DFT (PBE) predicts that PbCdSeTe (Pmm2) has an electron effective mass of 0.28 m_e.
DFT (PBEsol) predicts that Al2GaYN4 (C2/m) (uniaxially strained by -0.5% along [100]) has an electron effective mass of 0.44 m_e.
r2SCAN meta-GGA predicts that Pb2OF2 (C2/m) has an electron effective mass of 0.60 m_e.
DFT (PBEsol) gives tetragonal PbTiO3 (P4mm) (+1.6% biaxial strain in the (110) plane, other dimensions held) (remark: doubtful) an electron effective mass of 0.88 m_e.
r2SCAN meta-GGA gives a sheet of SnGeSb4Te8 (remark: doubtful: the k-points may have missed a band edge, or a crossing of bands) an electron effective mass of 0.13 m_e.
DFT (PBE) gives SnZrSr2O6 (P4/m) an electron effective mass of 0.43 m_e.
r2SCAN+rVV10 gives Pb8SSe4Te3 (Pm) an electron effective mass of 0.16 m_e.
DFT (PBE) gives ZnPb4S4Se (Cm) (remark: doubtful) an electron effective mass of 0.35 m_e.
DFT-LDA predicts that InLiSe2 (I4/mcm) has an electron effective mass of 0.20 m_e.
DFT (PBE) predicts that TiSi2C3 (P3m1) (remark: doubtful: the k-points may have missed a band edge, or a crossing of bands) has an electron effective mass of 1.06 m_e.
r2SCAN meta-GGA predicts that AsAlO3 (R3m) has an electron effective mass of 0.72 m_e.
DFT (PBEsol) predicts that vacancy-ordered double perovskite SnRb2Cl6 (Fm-3m) (uniaxially strained by +3% along [110]) has an electron effective mass of 0.49 m_e.
r2SCAN meta-GGA gives SrSi6N8 (Imm2) an electron effective mass of 1.64 m_e.
r2SCAN+D3(BJ) gives Sn2GeSiO8 (P2/m) (+1.5% biaxial strain parallel to (001)) an electron effective mass of 0.23 m_e.
GFN1-xTB (tight binding) gives ordered Si2.5Ge0.5N4 (Pm) ((001) plane strained biaxially by +4.5%, remaining dimensions unchanged) an electron effective mass of 0.98 m_e.
PBE+D3(BJ) predicts that Sn2Zr2S7Se (P3m1) (at 2 GPa) has an electron effective mass of 0.63 m_e.
r2SCAN meta-GGA predicts that NbLaPb2O6 (Pmm2) (uniaxially strained by -3% along [001]) has an electron effective mass of 0.41 m_e.
PBE+D3(BJ) gives AlIn3PAs3 (R3m) (+1.5% biaxial strain parallel to (0001)) an electron effective mass of 0.03 m_e.
TPSS gives AlScBi2O6 (P4/mmm) (at 4 GPa) an electron effective mass of 0.16 m_e.
TPSS gives Al5InN6 (P3m1) (in the unit cell of InGa5N6) an electron effective mass of 0.27 m_e.
DFT (PBEsol) gives SnZrBa2O6 (P4/mmm) (+1.2% biaxial strain parallel to (001)) an electron effective mass of 0.31 m_e.
DFT (PBE) predicts that a 2D sheet of BaSb2Te4 has an electron effective mass of 0.11 m_e.
RPBE gives Cd3Zn3SSe5 (P3m1) an electron effective mass of 0.10 m_e.
DFT (PBEsol) gives Ti2SrBaO6 (P4/mmm) (shear strain of +6.75% between the [110] and [001] directions) an electron effective mass of 0.55 m_e.
WC gives CrLa2O6 (I-42m) (-1.5% biaxial strain parallel to (001)) (remark: doubtful) an electron effective mass of 1.32 m_e.
DFT-LDA gives Tl2BiAsSnS6 (P3) (in the unit cell of K2BiAsSnS6) an electron effective mass of 0.58 m_e.
r2SCAN meta-GGA gives Y3BiO4Se2 (Amm2) (-1% biaxial strain in the (010) plane) an electron effective mass of 0.91 m_e.
r2SCAN meta-GGA predicts that Sn2SrPbO6 (Fm-3m) has an electron effective mass of 0.25 m_e.
In experiments on Ga2O3 (alpha (corundum, rhombohedral), R-3c), the electron mass is 0.297 m_e (film, in the basal plane, infrared ellipsometry). DFT (PBEsol) gives alpha-Ga2O3 (R-3c) (+1.6% biaxial strain parallel to (0001)) an electron effective mass of 0.21 m_e.
DFT (PBEsol) gives Na2La2Si3O10 (I4/mmm) an electron effective mass of 0.43 m_e.
PBEsol+D3 gives Zn3CdS2Se2 (Cmm2) (+1.6% biaxial strain parallel to (100)) an electron effective mass of 0.12 m_e.
When CuBr (F-43m) is measured, the electron mass is 0.25 m_e (cubic (Td), single crystal). r2SCAN meta-GGA predicts that zinc-blende CuBr has an electron effective mass of 0.19 m_e.